Simulation summary

Mn3Co4Si (I4/mmm, #139), Al replacing Si (Al_Si), 1 of 4 replaced; DFT (r2SCAN); lattice parameter along the a axis: 3.987 Å; length of lattice vector c: 11.31 Å; mean distance between the dopant and its 8 nearest neighbours: 2.473 Å; relative change in volume per atom: 0.459 %
KScSeTe (R3m), neutral Sc-on-K antisite, 28-atom cell; MS1; total spin moment per cell: 1.999 μB; largest local magnetic moment (spin contribution): 0.730 μB
Zn3STe2 (Imm2, #44); BEEF-vdW (remark: doubtful); mh* (harmonic average over directions): 0.226 m₀
YRh2Zn2 (P4/mbm, #127); DFT (r2SCAN); V/N: 16.0 Å³ per atom
Sr2PtNSb (P4/mmm); BEEF-vdW; electronic DOS in a window of about ±0.4 eV centered on the Fermi energy: 0.324 states/eV per atom
delafossite AgAlO2 (R-3m), Ru substituting for Al, 1 in 7; DFT (r2SCAN); theoretical maximum bandgap in the neighbourhood of the Fermi energy: 0.534 eV; theoretical electronic gap between occupied and empty levels: 0.534 eV [expt.: undoped AgAlO2 (R-3m): optical gap = 3.6 eV (powder, diffuse reflectance)]
SrCO3 (Ama2), (110) surface, 5.4 Å film; DFT (r2SCAN); electron affinity χ: 1.71 eV
Ru6CoCuAl8 (P4/mmm, #123), neutral missing Ru atom (v_Ru) (site 4 of 4), pure-element reservoirs, 32-atom supercell; N12; ΔEf: 1.38 eV